First-principles data

In experiments on BaO (Fm-3m), the shear modulus is 35.37 GPa (rock salt, 298 K, adiabatic, Hill average of single-crystal constants, ultrasonic pulse), the Poisson's ratio is 0.282 (rock salt, 280 K, adiabatic, Hill average of single-crystal constants, ultrasonic pulse), the C11 is 121 GPa (rocksalt) and the C12 is 48.1 GPa (single crystal, 293 K, ultrasonic). With r2SCAN+D4, we obtain for rock-salt BaO an orientation-averaged shear modulus G of 37.7 GPa, a tensile modulus (isotropic) of 97.4 GPa, an isotropic transverse contraction ratio of 0.290, a single-crystal elastic constant C11 of 135 GPa, a single-crystal elastic constant C12 of 48.2 GPa and a single-crystal elastic constant C13 of 48.2 GPa.

In the lab, Nb2SnC (P63/mmc) shows a Young's modulus of 216 GPa. Calculations on Nb2SnC MAX phase with hybrid DFT (HSE06) yield an orientation-averaged shear modulus G of 94.3 GPa, a tensile modulus (isotropic) of 241 GPa, an isotropic transverse contraction ratio of 0.279, a single-crystal elastic constant C11 of 286 GPa, a single-crystal elastic constant C12 of 109 GPa and a single-crystal elastic constant C13 of 141 GPa.